Calculated properties

When Cu4Mn4PAs3 in Amm2, #38 is calculated with DFT-PBEsol (remark: not the ground state), the computed band gap is 0.00 eV.
When LiInOTe in Pmm2, #25 ((001) biaxial strain, ε = -0.75%) is calculated with DFT-PBE, the lowest optical phonon at the zone centre (negative if imaginary) is 57.91 cm⁻¹.
When CoNi2Al2 in I4/mmm, #139 is calculated with revPBE, the density of states within about 0.2 eV of the Fermi level is 0.530 states/eV per atom.
We ran DFT-PBEsol on SiGeO4 in Cmmm (-1.5% biaxial strain in the (001) plane) and found that its lowest optical phonon at the zone centre (negative if imaginary) is 177.0 cm⁻¹, its mean electronic relative permittivity is 3.852 and its long-wavelength refractive index (mean over directions) is 1.963.
When TiSi in Cmmm, #65 ((001) biaxial strain, ε = +1.5%) is calculated with PET-OMAD-S (machine-learned potential), the energy relative to the unstrained cell is 4.285 meV/atom and the mean in-plane stress, positive in tension is 3.182 GPa.
When α-Fe2O3 is calculated with DFT-r2SCAN (remark: doubtful: the run may have ended in a false, metastable or unconverged electronic or spin state), the volume is 10.1 Å³ per atom. As measured, Fe2O3 (R-3c) has a volume of 10.06 Å³/atom (diffraction).
When rock-salt HfN is calculated with DFT-PBEsol, the volume is 11.4 Å³ per atom. As measured, it has a volume of 11.53 Å³/atom (diffraction).
When KH2PO3S in Cm, #8 ((010) biaxial strain, ε = +1%) is calculated with DFT-PBEsol, the mean electron mass is 0.45 electron masses.
We ran DFT-PBEsol on CuPt-ordered In2PAs in R3m, #160 and found that its bulk modulus is 59 GPa.
When LiScN2Cl2 in P21/c is calculated with PET-MAD-S 1.6 (machine-learned potential), the volume is 20.4 Å³ per atom.
When Ge7SeTe6 in R3 (-2.4% biaxial strain in the (0001) plane) is calculated with DFT-PBEsol, the volume is 24.9 Å³ per atom.
When TaPbSe2 in P-6m2, #187 (-1% strain applied along the [11-20] axis) is calculated with DFT-PBE (remark: doubtful), the energy relative to the unstrained cell is 0.788 meV/atom.
We ran DFT-r2SCAN on AgCu2Al6 in P2/m, #10 and found that its density is 4.285 g/cm³, its mean distance to the nearest neighbour is 2.527 Å, its lattice constant a is 5.130 Å, its lattice constant b is 4.328 Å, its lattice constant c is 6.965 Å and its β of the conventional cell is 96.10 °.
When MgY2Se4 in Fd-3m is calculated with PET-OMat-S (machine-learned potential), the energy of formation is -1.72 eV per atom.
We ran rev-vdW-DF2 on PbO in Fm-3m, #225 and found that its volume is 17.8 Å³ per atom. As measured, PbO (P4/nmm) has a volume of 19.64 Å³/atom (2 K, diffraction).
When Ge4TeSe3 in R3m is calculated with DFT-PBEsol (remark: without LO-TO splitting), the top optical phonon is 143 cm⁻¹.
We ran HSEsol on K4ZnP2 in R-3m and found that its computed band gap is 1.62 eV.
When CdHgS2 in P3m1, #156 ((0001) biaxial strain, ε = +1.5%) is calculated with DFT (LDA), the energy relative to the unstrained cell is 3.203 meV/atom and the mean in-plane stress, positive in tension is 1.385 GPa.
When MgZnO2 in Pmn2_1, #31 ((001) biaxial strain, ε = +1.6%) is calculated with DFT-PBE, the static permittivity is 8.1.
We ran DFT (LDA) on K2SnCl6 in Fm-3m, #225 and found that its lattice constant a is 9.623 Å, its density is 3.053 g/cm³ and its mean distance to the nearest neighbour is 2.634 Å. Experimentally, it has a = 9.98 Å (K2PtCl6 type) and a density of 2.7 g/cm³ (cubic I1_1).
When SrO in Fm-3m, #225 (at the lattice parameters of BaO) is calculated with revPBE+D3(BJ), the computed smallest direct gap is 2.693 eV. As measured, unstrained SrO (NaCl type, Fm-3m) has a smallest direct gap of 5.79 eV (single crystal, 2 K, direct gap at X point).
We ran DFT-PBEsol on Al4AsSb3 in I-42m, #121 ((001) biaxial strain, ε = +1.2%) and found that its hole mass (harmonic mean over directions) is 0.172 m_e, its energy relative to the unstrained cell is 2.019 meV/atom and its mean in-plane stress, positive in tension is 0.986 GPa.
We ran DFT-r2SCAN on a sheet of TaSn3Se8 (+3% biaxial strain in its plane) and found that its computed band gap is 0.00 eV.
When a sheet of MoS2 (both in-plane lattice constants changed by -0.8%) is calculated with GFN1-xTB (tight binding), the energy relative to the unstrained cell is 1.358 meV/atom and the mean in-plane stress, positive in tension is -0.891 N/m.